Calculated properties

1. AuSbSr2 [P4/mmm, no. 123]: vdW-DF3-opt1 formation enthalpy -0.9 eV/atom
2. C7Si6Sn [R3m, no. 160]: DFT-r2SCAN electron band mass 0.43 m0
3. AsN6PZn4 [Cm, no. 8]: DFT (LDA) formation enthalpy -0.7 eV/atom
4. In2Ni3W [P4/mmm, no. 123]: DFT-HSE06 lowest zone-centre optic mode frequency (negative when imaginary) 84.79 cm-1
5. RbSbTe2 [R3m, no. 160]: DFT-PBEsol lowest zone-centre optic mode frequency (negative when imaginary) 57.22 cm-1
6. Ag3PY [P4mm, no. 99]: DFT-HSE06 electronic density of states near the Fermi level (within about 0.2 eV) 0.326 states/eV per atom
7. PtSSe5Sn2 [Cm, no. 8]: rVV10 (remark: doubtful) electron band mass 0.13 m0
8. HgMgS4Zn2 [I-42m, no. 121], in the unit cell of MgHgZn2Se4: AK13 calculated band-gap energy 2.4 eV
9. Cd2Fe3Si [R-3m], +1.6% biaxial strain in the (0001) plane: DFT-r2SCAN (remark: doubtful) total energy per atom referenced to zero strain 4.538 meV/atom
10. PtSr2Zn [Amm2, no. 38]: DFT-PBEsol (remark: without LO-TO splitting) maximum zone-center phonon frequency (no LO-TO splitting) 180 cm-1
11. SnO [Pmn21], -1% biaxial strain in the (001) plane: DD-r2SCANH calculated band-gap energy 2.4 eV [experiment: unstrained SnO (P4/nmm): band gap = 0.7 eV]
12. Mg3Y6Cu2Ni [Cmmm]: DFT-PBEsol electronic density of states near the Fermi level (within about 0.4 eV) 0.848 states/eV per atom, max. Γ phonon freq. (computed cell) 221.7 cm-1, enthalpy of mixing ΔH_mix from the P4/mmm end members MgY2Cu and MgY2Ni -4.603 meV/atom
13. magnesium silicide [Fm-3m, no. 225], under 3 GPa pressure: DFT-HSE06 calculated band-gap energy 0.5 eV [experiment: Mg2Si (Fm-3m) at ambient pressure: band gap = 0.77 eV (extrapolated to 0 K)]
14. Cl5Cs2KOZr [I4mm, no. 107]: DFT-PBEsol volume 30 Å^3/atom
15. AuScS2 [R-3m]: AK13 calculated smallest direct gap 2.408 eV
16. Au9InSb2 [P-3m1, no. 164]: DFT-HSE06 (remark: doubtful) electronic density of states near the Fermi level (within about 0.4 eV) 0.270 states/eV per atom